Calculated properties

When TiVO4 (P21/c) (-1.5% biaxial strain in the (001) plane, other dimensions held) is calculated with PBEsol, the density of states within about 0.4 eV of the Fermi level is 0.441 states/eV per atom, the spin polarisation near the Fermi level is 74.64 %, the largest spin moment on one atom is 0.898 μB, the energy relative to the unstrained cell is 8.204 meV/atom and the mean in-plane stress, positive in tension is -8.531 GPa.
As measured, ZrS2 (hexagonal, P-3m1) has a formation enthalpy of -1.995 eV/atom (298 K). We ran LDA on monoclinic zirconium disulfide (ZrS2) (#14) (remark: doubtful: it includes the strain energy of another functional's geometry) and found that its formation energy is -1.7 eV/atom.
We ran PBE on Ti2AgCu3Al2 (Pm) (-4.5% biaxial strain in the (010) plane) and found that its density of states within about 0.2 eV of the Fermi level is 0.758 states/eV per atom, its largest spin moment on one atom is 0.028 μB, its energy relative to the unstrained cell is 48.96 meV/atom, its mean in-plane stress, positive in tension is -12.60 GPa and its spin polarisation near the Fermi level is 1.51 %.
When tetragonal YOCl (P4/nmm) is calculated with PBE, the lowest optical phonon at the zone centre (negative if imaginary) is 83.37 cm⁻¹, the mean electronic relative permittivity is 4.257, the long-wavelength refractive index (mean over directions) is 2.063 and the birefringence (extraordinary less ordinary index) is -0.073.
We ran r2SCAN on monoclinic LiCoRe2O8 (#15) and found that its largest spin moment on one atom is 2.350 μB.
In the lab, unstrained PbS0.5Se0.5 (alloy, Fm-3m) shows a band gap of 0.33 eV (300 K). When Pb2SSe (P4/nmm) (+1.5% biaxial strain in the (001) plane) is calculated with HSE06, the computed band gap is 0.9 eV.
When orthorhombic RhPtO4 (#65) is calculated with SevenNet-0 (machine-learned potential) (remark: without LO-TO splitting), the highest zone-center phonon is 684 cm-1.
When Ga7PAs5Sb (R3m) is calculated with PET-OMAD-S (machine-learned potential), the formation energy is -0.3 eV/atom.